Computed values

compound & space group & theory & bulk modulus K [GPa] & lab value \\
\hline
TiO2 & P3221 & rigid-ion Morse (force field) & 84 & TiO2 (tetragonal): bulk modulus 206 GPa (polycrystal, 293 K, isotropic average from single-crystal data) \\
AlNbC$_2$ & P6$_3$mc, No. 186 & PBEsol & 158 & - \\
MoB$_2$ & P6$_3$/mmc, No. 194 & MACE-MPA-0 (machine-learned potential) & 339 & MoB2 (R-3m): bulk modulus 299 GPa (powder, synchrotron XRD in a diamond anvil cell) \\
LiIrAl2 & Fm-3m & PBEsol & 145 & - \\
Ta$_2$CrCN$_2$ & P-6m2, No. 187 & PET-OMat-S (machine-learned potential) & 277 & - \\
Pd$_2$Pt$_2$GeSi$_3$ & Pm, No. 6 & PET-OMat-S (machine-learned potential) & 148 & - \\
Sc$_5$InN$_6$ & P2/m, No. 10 & MACE-MPA-0 (machine-learned potential) & 188 & - \\
Sn & I4/mmm & PBEsol & 38 & Sn (I41/amd): bulk modulus 54.5 GPa \\